Computed values

PBEsol predicts that In2B2PSb3 (R3m, #160) has a N(E) within ~0.2 eV of E_F of 0.207 states/eV per atom. r2SCAN gives the zirconium copper germanide ZrCuGe (P4/nmm, #129) a ρ_0 × λ (∥ c) of 14.67 10⁻¹⁶ Ω m². TASK gives the indium gallium aluminum antimonide InGa2AlSb4 (P-42m, #111) a calculated band-gap energy of 0.88 eV. PBEsol+D3(BJ) predicts that ordered Cd0.2Zn0.8O (C2/m, #12) has a calculated direct band gap of 0.722 eV. HSE06+D3 gives TeAsCl (P63mc, #186) (uniaxial strain ε = +2.4% along [1-100]) a volume per atom of 27.1 Å³ per atom. HSE06 predicts that the scandium indium yttrium nitride ScInY2N4 (C2/m, #12) has a m_e* of 0.37 m_0. HSE06 gives IrPtNi2Ge2 (P4mm) a calculated band-gap energy of 0.00 eV. TASK predicts that the cesium calcium thorium selenide Cs2CaThSe4 (P2/m, #10) has a direction-averaged hole mass m_h (harmonic mean) of 1.060 m_0. LDA gives copper aluminum diselenide (Pm, #6) (pressure: 0.5 GPa) a volume per atom of 19.7 Å³ per atom. Experiment gives CuAlSe2 (I-42d) at ambient pressure a volume of 21.54 Å³/atom (diffraction). TM predicts that ScGeTe (P4/nmm, #129) has a calculated band-gap energy of 0.00 eV. PBEsol predicts that hexagonal InFeO3 (P63/mmc) (remark: not the ground state; doubtful) has a lowest optical phonon frequency at Γ (imaginary shown as negative) of 82.05 cm^-1. LDA gives the cesium lithium aluminum chloride Cs2LiAlCl6 (Fm-3m, #225) a relative permittivity ε_r (electronic contribution, averaged over directions) of 3.064, a long-wavelength refractive index n_∞ averaged over polarisation directions of 1.750 and a birefringence Δn (n_e − n_o) of 0.000. MACE-MPA-0 (machine-learned potential) gives Ba2SbBr (P4/mmm, #123) (remark: without LO-TO splitting) an ω_max(Γ) of 111 cm^-1. r2SCAN-L gives Ta2Al3Sn (Fmmm) a volume per atom of 21.7 Å³ per atom. HSE06 gives TlCsSiCl5Br (Imm2, #44) a calculated direct band gap of 4.217 eV. PET-OMAD-S (machine-learned potential) gives tungsten triselenide (Im-3, #204) a lowest optical phonon frequency at Γ (imaginary shown as negative) of 62.64 cm^-1. HSE06 gives InGeCrF6 (P3, #143) a magnetization M of 0.33 μB/atom. SCAN+rVV10 gives wolframite-type MgMoO4 (P2/c) (at 4 GPa) a calculated band-gap energy of 2.88 eV. When MgMoO4 (C2/m) at ambient pressure is measured, the band gap is 4.97 eV (single crystal, optical absorption edge). vdW-DF-C09 gives the zirconium tantalum nitride Zr3TaN4 (Pmm2, #25) a formation enthalpy of -2.04 eV atom⁻¹. PBEsol predicts that the tin lead chloride SnPbCl4 (P-1, #2) has a bulk modulus K of 22 GPa. r2SCAN predicts that the copper palladium nickel germanide CuPdNi2Ge2 (P4mm, #99) has a formation enthalpy of -0.22 eV atom⁻¹. AM05 gives rock-salt zirconium nitride (Fm-3m, #225) ((111) biaxial strain, ε = -2.4%) (remark: doubtful) an energy relative to the unstrained structure of 18.94 meV atom⁻¹. r2SCAN gives Mo3W3Pt2 (C2) a N(E) within ~0.4 eV of E_F of 0.750 states/eV per atom, a maximum zone-centre phonon frequency ω_max of the modelled cell of 235.4 cm^-1 and an enthalpy of mixing ΔH_mix from the P2/m end members Mo3Pt and W3Pt of -0.374 meV atom⁻¹. PBEsol predicts that the hafnium aluminum nitride Hf2AlN (Immm, #71) has a N(E) within ~0.2 eV of E_F of 0.525 states/eV per atom, a Fermi velocity averaged over the Fermi surface of 4.291 10⁵ m/s, a shear modulus (VRH average) of 84.76 GPa, a Young's modulus (Voigt–Reuss–Hill average) of 215.1 GPa, a ν_H of 0.269 and a polycrystalline longitudinal elastic wave velocity v_l of 5.013 km s⁻¹. PBEsol predicts that SrLaPd6Au4 (Immm) has a formation enthalpy of -0.53 eV atom⁻¹. PBEsol predicts that ZnAsInS4 (Imma) has a m_e* of 0.26 m_0. r2SCAN+rVV10 gives Ta5V (P4/mmm) a N(E) within ~0.2 eV of E_F of 1.403 states/eV per atom. PBEsol predicts that intermetallic VWAuPt (Pmmm, #47) (using the VWRhPt cell parameters) (remark: doubtful: a reported test of magnetic order or of stability may not show what is said of it) has a λ_e-ph of 0.783 and a mean free path of electrons at 300 K of 3.555 nm. PBEsol gives intermetallic Ni2PtAu9 (C2/m, #12) (remark: doubtful) an electron spin polarization in an energy window around E_F of -14.29 % and a maximum local spin moment of 0.193 μB. PET-OMAD-S (machine-learned potential) predicts that ordered Sc0.5In0.5N (Pmmm, #47) has a shear modulus (VRH average) of 110.2 GPa, a Young's modulus (Voigt–Reuss–Hill average) of 275.2 GPa, a ν_H of 0.249, a polycrystalline longitudinal elastic wave velocity v_l of 7.081 km s⁻¹, a v_t (polycrystal) of 4.094 km s⁻¹ and a Debye temperature from elastic constants of 593.3 K. r2SCAN predicts that Si2C3 (I-4m2) has a lowest optical phonon frequency at Γ (imaginary shown as negative) of 227.5 cm^-1, an average lattice thermal conductivity at 300 K of 69.73 W/mK, a phonon thermal conductivity perpendicular to the c-axis at 300 K of 75.86 W/mK and a directionally averaged lattice thermal conductivity at 300 K without isotope scattering of 74.32 W/mK. SevenNet-0 (machine-learned potential) gives CoPb2 (I4/mcm) a volume per atom of 21.5 Å³ per atom.